With DFT (PBEsol), we obtain for BaCo2Sn2 (I4/mmm) a formation energy of -0.19 eV/atom.
With rigid-ion Morse (force field), we obtain for Mg2GeO4 (Fd-3m) (-1.5% uniaxial strain along [001]) a volume of 10.3 Å³/atom. Experiment gives unstrained Mg2GeO4 (Fd-3m) a volume of 10.01 Å³/atom (diffraction).
Calculations on Sc2HfN2 (No. 71) with DFT (PBEsol) yield a formation energy of -1.64 eV/atom.
With SevenNet-0 (machine-learned potential), we obtain for Sc2Ag3 (No. 139) (remark: without LO-TO splitting) a highest zone-center phonon of 207 cm-1.
Calculations on TiSe (No. 194) with DFT (PBEsol) (remark: without LO-TO splitting) yield a highest zone-center phonon of 266 cm-1.
With HSEsol, we obtain for HgBe3S2Te2 (P3m1) a volume of 21.1 Å³/atom.
Calculations on YSc2In3Se6 (No. 12) with DFT (r2SCAN) yield a mean distance from Sc to its 6 nearest neighbours of 2.742 Å and a mean distance from Y to its 6 nearest neighbours of 2.854 Å.
Calculations on Mg2Nb2Ti (I4/mmm) (on the lattice of Mg2Hf2Ti) with MACE-MPA-0 (machine-learned potential) yield a lowest optical phonon at the zone centre (negative if imaginary) of 76.71 cm⁻¹.